DFT results

At the HSE06 hybrid DFT level, KInSe2 (C2/c) shows a computed direct band gap of 2.50 eV. Experimentally, KInSe2 (C2/c) has a band gap of 2.71 eV (film, UV/visible spectroscopy).
At the PET-OMATPES (a learned potential that was trained on r2SCAN), at its own relaxed structure and not DFT's level, alpha-chromium sesquioxide shows a formation energy of -2.48 eV atom⁻¹. In experiments on Cr2O3 (R-3c), the formation enthalpy is -1139.7 kJ/mol (298 K).
At the HSE06 hybrid DFT level, α-Bi2O2(SeO3) shows a computed direct band gap of 4.42 eV.
At the r2SCAN0 level, Re2P (Pnma) shows a C33 of 566 GPa, a C44 of 259 GPa and a C66 of 220 GPa.
According to revTPSS, cotunnite (plumbous chloride) has a mean atomic volume of 26.4 Å^3/atom. When it is measured, the volume is 25.91 Å³/atom (diffraction).
At the SCAN level, Cs2AgF4 (Cmce) shows a μ_spin(Ag) of 0.58 Bohr magnetons.
At the revPBE+D3 level, Heusler Mn2VGa (Fm-3m) shows a mean atomic volume of 11.8 Å^3/atom. When it is measured, the volume is 14.15 Å³/atom (diffraction).
At the r2SCAN+D4 level, Cr5B3 (I4/mcm) shows a cell length a of 5.395 Å and a lattice constant c of 9.832 Å. In experiments on it, a = 5.37, c = 10.188 Å (diffraction).